Calculated properties

tetragonal GaAl2N3 in I4/mmm, No. 139, pressure: 5 GPa / r2SCANh / calculated bandgap energy 4.25 eV; vs observed: GaAl2N3 (alloy, P63mc): band gap 4.87 eV (film, optical transmittance and reflectance)
trigonal MgCdZn4S6 in P3m1, No. 156 / HSE06 / calculated bandgap energy 2.86 eV
monoclinic Sn4S3Te in C2/m, No. 12, at the lattice parameters of Pb4S3Te / TASK / calculated bandgap energy 0.50 eV
monoclinic FrAu2CuS2 in C2/m, No. 12 / HSE06 / calculated bandgap energy 2.19 eV
trigonal ZrPtS3Te in P3m1, No. 156, under biaxial strain of +0.5% in the (0001) plane / HSEsol+SOC / calculated bandgap energy 0.49 eV
rhombohedral WTe3Se8 in R-3m, No. 166, pressure: 1 GPa / HSE06 / calculated bandgap energy 0.00 eV
rhombohedral PtAl4 in R-3m, No. 166 / rev-vdW-DF2 / calculated bandgap energy 0.00 eV
tetragonal TiAgZnCd in P4mm, No. 99 / LAK / calculated bandgap energy 0.00 eV
trigonal Mg2STe in P3m1, No. 156, uniaxial strain ∥ [0001]: -3%, transverse dimensions constant / GLLB-SC / calculated bandgap energy 3.59 eV
trigonal MgCdSSe in P3m1, No. 156 / GLLB-SC / calculated bandgap energy 2.82 eV
BeCu2SnSeS3 in P1, at 20 GPa / WC / calculated bandgap energy 0.96 eV
TiSn3S6Se2 in C2/m, on the lattice of HfSn3S6Se2 / evGW0@r2SCAN / calculated bandgap energy 1.23 eV